Simulation summary

| Formula | Symmetry | System | Theory | Remark | Highest phonon wavenumber at q = 0 (without LO–TO splitting) [1/cm] | experimental value |
|---|---|---|---|---|---|---|
| Sc4Rh3Cu | P4/mmm, no. 123 | - | MACE-MPA-0 (machine-learned potential) | without LO-TO splitting | 249 | - |
| ZnLi2SiTe4 | I-42m | - | PET-OMat-S (machine-learned potential) | without LO-TO splitting | 367 | - |
| TaCu | Pm-3m, no. 221 | - | PBEsol | without LO-TO splitting | 152 | - |
| Ag3LaAs2 | P-3m1, no. 164 | - | PBEsol | without LO-TO splitting | 172 | - |
| CdZn4Se3Te2 | Cm, no. 8 | - | MACE-MPA-0 (machine-learned potential) | without LO-TO splitting | 198 | - |
| C9H9ClO3 | P21 | at 1 GPa | r2SCAN+D3(BJ) | without LO-TO splitting | 3233 | - |
| C9H6FNO3Se | P-1, no. 2 | - | r2SCAN+D3(BJ)-ATM | without LO-TO splitting | 3270 | - |
| CsTcF6 | R-3m, no. 166 | - | PBEsol | without LO-TO splitting | 650 | - |
| WMg6 | Fm-3m, no. 225 | - | PBEsol | without LO-TO splitting | 369 | - |
| Cu3Co4Ni5 | Pmm2, no. 25 | - | EAM (force field) | without LO-TO splitting | 310 | - |
| YOs2GeP | I4mm, no. 107 | - | HSE06 | without LO-TO splitting | 418 | - |
| Pb2Sn2MgCdTe6 | C2, no. 5 | - | PET-OMAD-S (machine-learned potential) | without LO-TO splitting | 182 | - |
| SrCdSCl2 | P2/m, no. 10 | - | rVV10 | without LO-TO splitting | 247 | - |
| Co5Al | P-62m, no. 189 | - | PBEsol | without LO-TO splitting | 366 | - |
| CS2 | Cmce, no. 64 | pressure: 1 GPa | LDA | without LO-TO splitting | 1552 | CS2 (Cmce) at ambient pressure: highest zone-centre phonon 1530 cm⁻¹ (ATR infrared) |
| Cu3Pt9Al4 | Amm2, no. 38 | - | SevenNet-l3i5 (machine-learned potential) | without LO-TO splitting | 302 | - |
| NbNi7 | P-6m2 | - | r²SCAN | without LO-TO splitting | 287 | - |
| C22H19NOSe | P1, no. 1 | - | rVV10 | without LO-TO splitting | 3119 | - |
| CaIrAu | Imma, no. 74 | - | PET-OMat-S (machine-learned potential) | without LO-TO splitting | 205 | - |
| Fe5Al3 | Cmmm, no. 65 | - | PET-OMat-S (machine-learned potential) | without LO-TO splitting | 389 | - |
| Cs2CaCd2S4 | C2/m, no. 12 | - | PET-OMAD-S (machine-learned potential) | without LO-TO splitting | 291 | - |
| Mn2CoPt2Ni | P4mm, no. 99 | - | PBEsol | not the ground state; without LO-TO splitting | 257 | - |
| Cd7ZnS6Se2 | P3m1, no. 156 | - | SevenNet-0 (machine-learned potential) | without LO-TO splitting | 281 | - |
| ZrTi2SnS8 | C2/m, no. 12 | - | PET-MAD-S 1.6 (machine-learned potential) | without LO-TO splitting | 367 | - |